Hf4ZrC4O (R3m), +0.8% uniaxial strain along [1-100] by GGA-PBE -> mean density of states in a window of roughly ±0.2 eV centred on EF 0.280 states/eV per atom, strain energy 0.953 meV atom⁻¹, applied uniaxial stress (σ > 0 for tension) 3.135 GPa
B2 AuCd (Pm-3m, No. 221) by DFT-LDA -> elastic stiffness c44 55.11 GPa, Voigt-Reuss-Hill Poisson ratio ν_VRH 0.439 [lab value: C44 43.9 GPa (bcc, ordered, single crystal)]
Zn7S4Se3 (R3m, No. 160) by Stillinger-Weber (force field) -> isotropic shear modulus μ (Hill approximation) 31.23 GPa, isotropic Young's modulus in the Voigt–Reuss–Hill (VRH) scheme 83.31 GPa, elastic stiffness c11 124.4 GPa, elastic stiffness c12 62.96 GPa, elastic stiffness c13 60.16 GPa, elastic stiffness c33 136.7 GPa
ZrHf2SSe5 (P3m1, No. 156), under uniaxial strain of +0.5% in the [0001] direction by rVV10 -> cell volume per atom 25.4 Å³ per atom
HfV (Pm-3m, No. 221) by r²SCAN (remark: not the ground state) -> mean density of states in a window of roughly ±0.2 eV centred on EF 0.578 states/eV per atom, average electron speed at the Fermi level 4.110 10⁵ m/s, spin polarization around the Fermi energy -57.27 %, highest spin magnetic moment among all atomic sites 2.041 Bohr magnetons
ScAlN2 (P4/mmm, No. 123), biaxial ε∥ = -2.4%, (100) plane by SevenNet-l3i5 (machine-learned potential) -> strain energy 17.86 meV atom⁻¹, direction-averaged in-plane stress σip (positive for tension) -12.06 GPa
C15 YAl2 by r²SCAN -> mean density of states in a window of roughly ±0.2 eV centred on EF 0.576 states/eV per atom, isotropic shear modulus μ (Hill approximation) 66.33 GPa, isotropic Young's modulus in the Voigt–Reuss–Hill (VRH) scheme 158.1 GPa, elastic stiffness c11 189.4 GPa, elastic stiffness c12 33.33 GPa, elastic stiffness c44 59.49 GPa [lab value: C11 171 GPa]
Ru2RhPt (P2/m, No. 10), at a pressure of 5 GPa by MACE-MPA-0 (machine-learned potential) -> cell volume per atom 14.1 Å³ per atom
Au by WC -> cell volume per atom 17.3 Å³ per atom [lab value: volume 16.96 Å³/atom (diffraction)]
La2RuAlO6 (P4/mmm) by CHGNet 0.3.0 (machine-learned potential) -> isotropic shear modulus μ (Hill approximation) 39.46 GPa, isotropic Young's modulus in the Voigt–Reuss–Hill (VRH) scheme 110.7 GPa, elastic stiffness c11 256.8 GPa, elastic stiffness c12 175.4 GPa, elastic stiffness c13 145.0 GPa, elastic stiffness c33 264.2 GPa
Ge2BiInS5 (P3m1) by HSE -> calculated Eg 0.27 eV
MoAg (Cmmm, No. 65), uniaxial strain ∥ [100]: +3%, transverse dimensions constant by GGA-PBEsol -> average nearest-neighbor distance 2.665 Å, shortest center-to-vertex distance in the Ag coordination polyhedron 2.665 Å, first-shell Ag bond distance (max.) 3.453 Å
SnWO5 (Pm) by GGA-PBEsol -> D_calc 6.650 g cm⁻³, average nearest-neighbor distance 1.898 Å, cell parameter a 3.794 Å, lattice constant b 3.778 Å, c lattice constant 6.730 Å, lattice angle β of the conventional cell 98.00 degrees
c-BAs, +2.25% [001]/[110] shear strain by GFN1-xTB (tight binding) -> strain energy 3.179 meV atom⁻¹, τ_shear 3.460 GPa
Ta2NbGe3 (P-3m1, No. 164) by r²SCAN -> D_calc 10.39 g cm⁻³, average nearest-neighbor distance 2.614 Å, cell parameter a 3.700 Å, c lattice constant 9.069 Å, average Ge-site bond length (6 nearest neighbors) 2.617 Å
PrPd2Sb2 (I4/mmm, No. 139), lattice fixed to that of PrNi2Sb2 by GGA-PBE -> net magnetic moment μ 0.46 μB per atom